DFT results

Ta₂O₅ (tantalum(V) oxide) (Pmmn, no. 59), (010) slab, 19.7 Å film by PBE => electron affinity 4.53 eV; vs experiment: Ta2O5 (phase not stated): electron affinity 3.3 eV
GaAl3O6 (R3), neutral O vacancy (site 1 of 2), 40-atom cell by PBEsol => calculated widest gap near the Fermi level 3.672 eV, calculated gap between filled and empty levels 3.672 eV; vs experiment: GaAl3O6 (alloy, R-3c): band gap 7.88 eV (film, XPS energy-loss onset)
AsSbSnZn (R3m, no. 160), neutral Sb-site vacancy (V_Sb), 28-atom cell by PBEsol => mean outward shift of the defect site's first shell of neighbours -0.242 Å, largest shift of a host atom 0.493 Å
ST12 germanium (001) surface, 7.2 Å film, hydrogen-capped by HSE06 => calculated smallest direct gap 2.111 eV
MoSe₄Ta (Cm, no. 8) by PBE+D3(BJ) => mean spacing of the layers 6.202 Å
HfTe₄V (P2/m, no. 10), sheet, 1 layer by LDA => density of states within about 0.2 eV of the Fermi level 0.596 states/eV per atom, spin polarisation near the Fermi level 63.96 %, largest spin moment on one atom 1.308 μB
CoNiPt (I4mm, no. 107) by EAM (force field) => bulk modulus 193 GPa
MoNbO₈TaV (Cmm2, no. 35) by WC (remark: doubtful) => density of states within about 0.4 eV of the Fermi level 0.498 states/eV per atom, spin polarisation near the Fermi level 60.50 %
ordered KMgSb₀.₇₅As₀.₂₅ (I4mm, no. 107) by LDA => energy of mixing from KMgAs and KMgSb in the P4/nmm structure 7.979 meV/atom
BiSSbTe₂ (R3m, no. 160), sheet, 1 layer by optB88-vdW (remark: doubtful: it includes the strain energy of another functional's geometry) => energy of formation -0.13 eV/atom
PdPt₃Si₄ (Pm, no. 6), Ni atom occupying a Pt lattice site (Ni_Pt) (site 3 of 3), under +1% of biaxial strain in the (010) plane (on the ordered crystal's own axes), 8.33% Ni by PBE => density of states within about 0.4 eV of the Fermi level 0.274 states/eV per atom
Fe₃Ni₂ (100) surface (C2/m, no. 12), 17.0 Å film by MACE-MPA-0 (machine-learned potential) => surface energy 2.45 J/m2
InGa2B3N3P3 (P31m) by PBE => energy of formation -0.30 eV/atom
NaYO2 (R-3m), (11-20) surface, 6.8 Å film by LDA => electron affinity 1.95 eV
SSeSn (P2/m, no. 10), sheet, 5 layers by optB88-vdW => electron affinity 5.60 eV
NiAs-type CrSb (P63/mmc), (11-20) surface, 4.0 Å film by LDA => density of states within about 0.4 eV of the Fermi level 0.533 states/eV per atom, spin polarisation near the Fermi level 61.63 %, largest spin moment on one atom 3.605 μB